Simulation summary

Bi3AsSe3 (space group R3m) (on the lattice of Tl3AsSe3) was studied in r2SCAN, where its calculated band gap equals 0.5 eV.
Within rev-vdW-DF2, TaWMo$_{2}$N$_{2}$ (space group #11) (uniaxial [100] strain of -3%) is found to have a mean density of states in a window of roughly ±0.4 eV centred on E$_{F}$ of 0.324 states/eV per atom.
CoCu$_{4}$ (space group #166) was studied in LDA, where its mean density of states in a window of roughly ±0.2 eV centred on E$_{F}$ equals 0.629 states/eV per atom, its spin polarization around the Fermi energy equals -45.21 % and its maximum atom-resolved spin moment equals 1.467 Bohr magnetons.
ordered Sn$_{3.5}$Ge$_{1.5}$C (space group #156) was studied in TPSS (remark: doubtful: it includes the strain energy of another functional's geometry), where its E$_{form}$ equals 0.5 eV/atom.
Ni3Cu3Sn2 (space group Pm) was studied in PBE, where its E$_{form}$ equals -0.1 eV/atom.
Within PBEsol, Pt$_{2}$Co$_{2}$SiPd$_{3}$ (space group #6) is found to have an average first-shell bond length around the Pd site of 2.642 angstrom.
lithium aluminium oxide (space group #92) was studied in PBE, where its direction-averaged hole mass m$_{h}$ (harmonic mean) equals 2.551 m_e.
ordered In$_{0.8}$Al$_{0.2}$Sb$_{0.8}$As$_{0.2}$ (space group #44) was studied in rev-vdW-DF2, where its cell volume per atom equals 34 Å3/atom.
Within r²SCAN+D3(BJ), Sn$_{3}$PtS$_{6}$Se$_{2}$ (space group #8) (pressure: 3 GPa) is found to have a distance from Sn to its farthest first-shell neighbor of 2.669 angstrom and a volume strain ε$_{V}$ of -7.389 %.
Within PBE+D3(BJ), ZnTe (space group F-43m) (+0.8% biaxial strain in the (001) plane) is found to have a calculated band gap of 1.2 eV. In the lab, unstrained ZnTe (F-43m) shows a band gap of 2.26 eV.
Within PBEsol, ordered Ge$_{1.5}$Si$_{1.5}$N$_{4}$ (space group #6) ((010) in-plane biaxial strain of -1%) is found to have a cell volume per atom of 11 Å3/atom.
gallium monophosphide (space group #166) (pressure: 4 GPa) was studied in PBEsol, where its average electron effective mass equals 0.26 m_e. Experiment gives GaP (zincblende, F-43m) at ambient pressure an electron mass of 0.35 m_e (X minimum).